First-principles data

| Compound | Symmetry | System | Functional | Remark | Result | experimental value |
|---|---|---|---|---|---|---|
| RuLiO3 | No. 62 | (001) slab, slab thickness = 10.0 Å | HSEsol | - | ionization potential 6.30 eV | - |
| ordered Ta0.25Nb0.75O2 | No. 71 | (001) slab, slab thickness = 10.5 Å | optPBE-vdW | - | work function 3.99 eV | - |
| spinel MgSc2Se4 | Fd-3m | - | rev-vdW-DF2 | - | electron effective mass 0.40 m_e | - |
| Al5Pd | No. 140 | In substituting for Pd (In_{Pd}), on 1 of 8 sublattice sites | PBEsol | - | density of states within about 0.4 eV of the Fermi level 0.270 states/eV per atom | - |
| Zn2Cd2MgSe5 | No. 160 | - | optPBE-vdW | doubtful: it includes the strain energy of another functional's geometry | formation energy -0.77 eV/atom | - |
| TaB | No. 11 | - | PET-MAD-S 1.6 (machine-learned potential) | - | volume 11.2 Å³/atom | TaB (Cmcm): volume 11.21 Å³/atom (diffraction) |
| Bi2Si3O9 | No. 176 | - | LDA | doubtful: it includes the strain energy of another functional's geometry | formation energy -2.56 eV/atom | - |
| Zn2Ag2Ca | No. 139 | neutral Ag vacancy (V_{Ag}), 25-atom supercell | optB86b-vdW | - | density of states within about 0.4 eV of the Fermi level 0.458 states/eV per atom | - |